DFT results

Crystal & Symmetry & System & expt. & Theory & Remark & Result \\
\hline
TiNbSiGe & No. 8 & (010)-oriented surface, film 5.4 angstroms in thickness & - & revPBE & - & work function 4.10 eV \\
CdHgSeTe & No. 160 & (11-20)-oriented surface, film 4.5 angstroms in thickness & - & PBE+D3 & - & computed smallest direct gap 1.653 eV \\
Hf2TiC3 & No. 164 & neutral Ti vacancy defect, pure-element reservoirs, 24-atom supercell & - & PBEsol & doubtful: it includes the strain energy of another functional's geometry & defect formation energy 9.36 eV \\
TiVC2 & No. 166 & (10-10)-oriented surface, film 5.2 angstroms in thickness & - & PBE & - & mean distance to the nearest neighbour 1.939 Å; distance between the film's outermost nuclei 4.197 Å; shortest distance between two atoms 1.848 Å \\
Pb2STe & P3m1 & (11-20) surface, 4.3 Å film & - & PBE & - & electron affinity 3.64 eV \\
Al2AsPO8 & No. 82 & neutral O vacancy defect (site 4 of 4), 24-site supercell & - & HSE06@PBE & - & computed widest gap near the Fermi level 6.341 eV; computed gap between filled and empty levels 6.341 eV \\
In & No. 166 & (10-11)-oriented surface, film 8.6 angstroms in thickness & - & PBE & - & mean distance to the nearest neighbour 3.250 Å; distance between the film's outermost nuclei 5.538 Å; shortest distance between two atoms 3.250 Å \\
Rh2Co3CuNi2 & No. 42 & - & - & PBEsol & doubtful: it includes the strain energy of another functional's geometry & energy of formation 0.11 eV per atom \\
ScBiSb2Te6 & No. 8 & freestanding sheet, thickness of 2 layers & - & r²SCAN+rVV10 & doubtful & mean electron mass 0.26 electron masses \\
BiSb5Se6Te3 & - & sheet & - & HSE06 & doubtful: it includes the strain energy of another functional's geometry & energy of mixing from Bi2Se2Te and Sb2Se2Te as such sheets -1.465 meV/atom \\
Mg4HfN4 & No. 215 & C dopant on a N site, 1 out of 16 & - & PBEsol & - & substitution energy 4.27 eV \\
GaBP2 & No. 115 & - & - & PET-OMat-S (machine-learned potential) & - & volume 15.9 Å³ per atom \\
CSi5 & No. 156 & neutral Si vacancy defect (site 5 of 5), Si-rich limit, 24-atom supercell & - & PBEsol & - & defect formation energy 2.10 eV \\
Al2Cu & No. 164 & (10-10)-oriented surface, film 12.3 angstroms in thickness & - & PBEsol & doubtful & density of states within about 0.2 eV of the Fermi level 0.343 states/eV per atom \\
Ta2NbCN2 & No. 38 & - & - & LDA & - & volume 11.3 Å³ per atom \\
Li2Sr2CTe & No. 31 & (100)-oriented surface, film 4.1 angstroms in thickness & - & PBE+D3(BJ) & - & electron affinity 1.91 eV \\
Hf4C3N & No. 221 & - & - & WC & - & energy of formation -1.40 eV per atom \\
GaAs & - & (110)-oriented surface, film 16.0 angstroms in thickness & ionisation energy 5.5 eV (zinc blende, single crystal, (110) face, cleaved in UHV) & SCAN & - & ionization potential 5.07 eV \\
xenotime-type ScAsO4 & - & (110)-oriented surface, film 7.2 angstroms in thickness & - & LDA & - & electron affinity 5.08 eV \\
ferroelectric orthorhombic ZrO2 & - & - & a = 5.26, b = 5.068, c = 5.077 Å (diffraction, on the paper's own axes) & r2SCAN & - & lattice constant a 5.287 Å; lattice constant b 5.076 Å; lattice constant c 5.100 Å \\
HfO2 & - & slab cut parallel to the (001) plane, t ≈ 8 Å, outermost Hf atoms replaced with Zr & - & HSE06@PBE & - & computed smallest direct gap 4.930 eV \\
1T-NiTe2 & - & (11-20)-oriented surface, film 7.7 angstroms in thickness & - & r2SCAN & doubtful: it includes the strain energy of another functional's geometry & surface energy 0.60 J/m² \\
Zr2Ag & - & slab cut parallel to the (001) plane, t ≈ 12 Å, outermost Zr atoms replaced with Hf & - & PBEsol & - & work function 3.93 eV \\
GaAl2Sb3 & No. 156 & (11-20)-oriented surface, film 10.9 angstroms in thickness & - & PET-OMat-S (machine-learned potential) & - & surface energy 0.51 J/m² \\